First-principles data

## trigonal In<sub>2</sub>Al<sub>6</sub>P<sub>5</sub>As<sub>3</sub> (P3m1)
LDA results
theoretical E<sub>gap</sub>: 0.76 eV

## orthorhombic Ti<sub>4</sub>Pd<sub>2</sub>Si<sub>3</sub>Ge (Amm2)
GGA-PBEsol results
theoretical E<sub>gap</sub>: 0.00 eV

## trigonal Sn<sub>2</sub>PtS<sub>3</sub>Se<sub>3</sub> (P3m1), biaxially strained by +0.8% in the (0001) plane
HSE06+D3 results
theoretical E<sub>gap</sub>: 0.94 eV

## NiCl2 (P21/c), on the lattice of PdCl2
LDA results
theoretical E<sub>gap</sub>: 0.00 eV
experimental value: unstrained NiCl2 (R-3m): band gap 4.7 eV

## orthorhombic SnBi<sub>2</sub>Se<sub>2</sub>Te<sub>2</sub> (Imm2)
HSE results
theoretical E<sub>gap</sub>: 0.00 eV

## CdI2-type SiS<sub>2</sub> (P-3m1)
r²SCAN results
theoretical E<sub>gap</sub>: 1.70 eV

## L21 TiCo<sub>2</sub>Al, +2% axial strain in the [001] direction
GGA-PBEsol results
theoretical E<sub>gap</sub>: 0.00 eV

## orthorhombic Li<sub>2</sub>Al (Cmcm)
r²SCAN results
theoretical E<sub>gap</sub>: 0.00 eV

## tetragonal Sr<sub>2</sub>Sc<sub>2</sub>O<sub>5</sub> (P4/mmm)
HISS results
theoretical E<sub>gap</sub>: 4.19 eV

## tetragonal KAlTe<sub>2</sub> (P4<sub>2</sub>/m), biaxially strained by -1.5% in the (001) plane
WC results
theoretical E<sub>gap</sub>: 2.00 eV

## trigonal KMgIrCl<sub>6</sub> (P312), in the RbMgIrCl<sub>6</sub> lattice
HSE results
theoretical E<sub>gap</sub>: 3.88 eV

## orthorhombic Ta<sub>2</sub>Se<sub>5</sub> (Pmmn), (001) biaxial strain, ε<sub>∥</sub> = -3%, ε<sub>⊥</sub> = 0
HSE06+D3 results
theoretical E<sub>gap</sub>: 1.08 eV

## HfSiO4 (P-4m2)
GW (G₀W₀@PBE) results
theoretical E<sub>gap</sub>: 4.11 eV
experimental value: HfSiO4 (amorphous): band gap 6.0 eV

## NaLi2Rh3S6 (R-3), +0.8% uniaxial strain along [0001]
HSE results
theoretical E<sub>gap</sub>: 2.12 eV

## trigonal BaIrPtO<sub>6</sub> (P312), biaxially strained by -0.5% in the (0001) plane
M06-SX results
theoretical E<sub>gap</sub>: 1.45 eV

## GeZrO3 (Pm-3m)
HSEsol results
theoretical E<sub>gap</sub>: 2.47 eV

## monoclinic Cd<sub>7</sub>Se<sub>6</sub>Te (C2/m)
LDA results
theoretical E<sub>gap</sub>: 0.00 eV

## orthorhombic HgSnSeTe (Amm2), in the PbSnSeTe lattice
HISS results
theoretical E<sub>gap</sub>: 0.00 eV

## orthorhombic ZrAu<sub>2</sub> (Cmmm)
HSE results
theoretical E<sub>gap</sub>: 0.00 eV

## tetragonal Cs<sub>2</sub>TaOCl<sub>5</sub> (I4mm)
GW (G₀W₀@HSE06) results
theoretical E<sub>gap</sub>: 6.11 eV

## ilmenite-type MgGeO<sub>3</sub> (R-3), -0.5% axial strain in the [1-100] direction
DD-RSH-CAM results
theoretical E<sub>gap</sub>: 7.85 eV
experimental value: unstrained MgGeO3 (Pbca): optical gap 5.68 eV (polycrystal, 295 K, diffuse reflectance)

## monoclinic W<sub>2</sub>MoCo<sub>2</sub>Ni<sub>7</sub> (C2/m), biaxially strained by -1.5% in the (010) plane
GGA-PBEsol results
theoretical E<sub>gap</sub>: 0.00 eV

## trigonal LuHBrI (P3m1)
r2SCANh results
theoretical E<sub>gap</sub>: 4.11 eV

## orthorhombic Ba<sub>2</sub>CdAs<sub>2</sub> (Ibam), under +3% shear between [001] and [010]
r²SCAN results
theoretical E<sub>gap</sub>: 0.99 eV